First-principles data

crystal	symmetry	case	functional	remark	result	experimental value
hexagonal Cs$_2$CO$_3$	P6$_3$/mcm, hexagonal	-	rSCAN	-	V/N 20.4 Å^3/atom	Cs2CO3 (P21/c): volume 21.21 Å³/atom (diffraction)
GaSe	-	ultrathin sheet, +2.25% in-plane biaxial strain	PBEsol+D3	without LO-TO splitting	highest optical phonon frequency at Γ 310 cm^-1	-
orthorhombic HfWO$_4$	Cmmm, orthorhombic	-	r2SCAN	-	V/N 11.9 Å^3/atom	-
InS	-	ultrathin sheet	SCAN	-	E$_{vac}$ − E$_{VBM}$ 6.62 eV	-
LaScTa2O8	P2, monoclinic	-	PBE0	-	calculated minimum direct band gap 6.358 eV	-
MoPt2-type VNi$_2$	-	-	PET-OMAD-S (machine-learned potential)	without LO-TO splitting	highest optical phonon frequency at Γ 280 cm^-1	-
Bi2Te3	R-3m	+1.5% biaxial strain in the (0001) plane, other dimensions held	MS2	doubtful: the gap is so narrow that the bands may be inverted	CBM effective mass 0.09 m_e	unstrained Bi2Te3 (tetradymite, R-3m): electron mass 0.58 m_e (density-of-states)
monoclinic ordered GeS$_{0.25}$Se$_{0.75}$	Pm, monoclinic	+2% axial strain in the [100] direction	GW (G₀W₀@PBE)	-	calculated band gap E$_g$ 1.20 eV	GeS0.25Se0.75 (alloy, Pnma): band gap 1.27 eV (nanostructure, diffuse reflectance)
rhombohedral BiSb$_3$Zr$_4$O$_{14}$	R$\bar{3}$m, rhombohedral	-	MACE-MPA-0+D3(BJ) (machine-learned potential)	-	elastic stiffness c44 75.12 GPa; Poisson's ratio (Voigt–Reuss–Hill average) 0.311; longitudinal wave velocity of the polycrystalline aggregate 6.458 km/s; transverse sound velocity v$_t$ of the polycrystalline aggregate 3.382 km/s; elastic Debye temperature θ$_D$ 469.2 K	-
α-AuO$_2$F$_6$	-	4.5 GPa	rev-vdW-DF2	-	V/N 11.4 Å^3/atom	AuO2F6 (P-1) at ambient pressure: volume 13.27 Å³/atom (diffraction)
orthorhombic PdZnPb$_8$	C222, orthorhombic	-	PET-OMAD-S (machine-learned potential)	without LO-TO splitting	highest optical phonon frequency at Γ 133 cm^-1	-
orthorhombic Ta$_2$O$_5$	Pmmn, orthorhombic	-	PBEsol	-	harmonic mean of the directional hole effective masses 2.165 m_e	-
orthorhombic Pb$_3$SnTi$_2$O$_9$	Cmmm, orthorhombic	-	r2SCAN	doubtful	CBM effective mass 1.31 m_e	-
orthorhombic BAlNSb	Pmm2, orthorhombic	3 GPa	PET-MAD-S 1.6 (machine-learned potential)	-	V/N 14.2 Å^3/atom	-
rhombohedral NaGaSTe	R3m, rhombohedral	-	PBEsol	-	ΔH$_f$ -0.65 eV per atom	-
tetragonal Sr$_2$Mg$_3$As$_2$O$_2$	I4/mmm, tetragonal	-	MACE-MPA-0 (machine-learned potential)	without LO-TO splitting	highest optical phonon frequency at Γ 496 cm^-1	-
HfNbO4	P-4m2	-	PBEsol	-	electronic density of states near the Fermi level (within about 0.2 eV) 0.641 states/eV per atom	-
trigonal ordered ZnS$_{0.5}$Se$_{0.5}$	P3m1, trigonal	-1% axial strain in the [11$\bar{2}$0] direction	SevenNet-0 (machine-learned potential)	-	elastic strain energy 0.482 meV per atom; uniaxial stress (tension positive) -0.704 GPa	-
BaCaSn2O6	P4/mmm	-	PBEsol	-	calculated band gap E$_g$ 1.23 eV	-
monoclinic Sc$_2$AlN$_3$	C2/m, monoclinic	-3% axial strain in the [100] direction	PBEsol	doubtful: the gap is so narrow that the bands may be inverted	CBM effective mass 0.25 m_e	-
TaNbMo2S8	Pm	-	GFN1-xTB (tight binding)	-	V/N 16.5 Å^3/atom	-
monoclinic Mg$_3$Zn$_5$SSe$_7$	Pm, monoclinic	-1.5% biaxial strain parallel to (010)	PBE	-	CBM effective mass 0.14 m_e	-
orthorhombic Ga$_2$AlB$_2$N$_5$	Imm2, orthorhombic	-2.4% biaxial strain parallel to (001)	rVV10	-	elastic strain energy 14.08 meV per atom; half-trace of the in-plane stress tensor (compression negative) -10.70 GPa	-
rhombohedral Ga$_6$AlAs$_7$	R3m, rhombohedral	-1.5% axial strain in the [1$\bar{1}$00] direction	PBEsol	-	strain averaged over the two transverse directions 0.360 %	-
monoclinic GaAl$_5$P$_3$Sb$_3$	Cm, monoclinic	+2% axial strain in the [010] direction	PET-OMat-S (machine-learned potential)	-	V/N 25.6 Å^3/atom	-
rhombohedral CdSnSbBi	R3m, rhombohedral	-	PET-OMAD-S (machine-learned potential)	-	bulk modulus K 37 GPa	-
corundum-type Cr$_2$O$_3$	-	-	HSE06	-	calculated minimum direct band gap 4.468 eV; largest atomic spin magnetic moment 2.834 Bohr magnetons	ordered moment 2.76 μB (corundum, for Cr, extrapolated to 0 K); Cr2O3 (corundum, R-3c): smallest direct gap 3.2 eV (film, 300 K, UV-Vis-IR absorption)
InSe	-	ultrathin sheet	MACE-MPA-0 (machine-learned potential)	-	lowest zone-center optical phonon frequency (negative if imaginary) 39.64 cm^-1	-
orthorhombic HfTaN$_2$	Amm2, orthorhombic	+1% axial strain in the [001] direction	r2SCAN	-	electronic density of states near the Fermi level (within about 0.4 eV) 0.307 states/eV per atom; elastic strain energy 1.759 meV per atom; uniaxial stress (tension positive) 4.996 GPa	-
rhombohedral Na$_3$H$_6$TaO$_7$	R3, rhombohedral	+1.6% biaxial strain parallel to (0001)	PBEsol	-	calculated minimum direct band gap 4.367 eV	-
tetragonal Li$_3$PS$_4$	I$\bar{4}$2m, tetragonal	-2% axial strain in the [110] direction	RPBE+D3	-	elastic strain energy 0.658 meV per atom; uniaxial stress (tension positive) -0.514 GPa	-
trigonal SnPtS$_2$Se$_2$	P3m1, trigonal	-1.2% axial strain in the [1$\bar{1}$00] direction	r²SCAN+D3(BJ)	-	V/N 22.5 Å^3/atom	-